## AgAlCu in #11
DFT-PBEsol results
atomic volume: 14.2 Å³/atom

## ErTl in #221
DFT-r2SCAN results
atomic volume: 27.1 Å³/atom
observed: volume = 25.64 Å³/atom (diffraction)

## PdAu2In3Sn in P-1
DFT-PBEsol results
atomic volume: 21.8 Å³/atom

## CHf₃ in #182
DFT-r2SCAN results
atomic volume: 18.1 Å³/atom

## Al₃C₂NTi₉ in #164
PET-OMat-S (machine-learned potential) results
atomic volume: 14.4 Å³/atom

## Br₆CdRbSb in #149
DFT-PBEsol results
atomic volume: 37.3 Å³/atom

## BaNbO₆Rh in #149
DFT-r2SCAN results
atomic volume: 15.4 Å³/atom

## Sc2CuSe in Cmcm
DFT-r2SCAN results
atomic volume: 19.1 Å³/atom

## AuCl₂ in #64
vdW-DF3-opt2 results
atomic volume: 25.0 Å³/atom
observed: AuCl2 (P-1): volume = 25.38 Å³/atom (diffraction)

## MgNi₂Pd₂Pt₄ in #44
DFT-HSE06 results
remark: doubtful
atomic volume: 14.6 Å³/atom

## Fe6Co6NiPt in Amm2
SevenNet-0 (machine-learned potential) results
atomic volume: 11.5 Å³/atom

## Re₆SiV₅ in #65
N12 results
atomic volume: 13.4 Å³/atom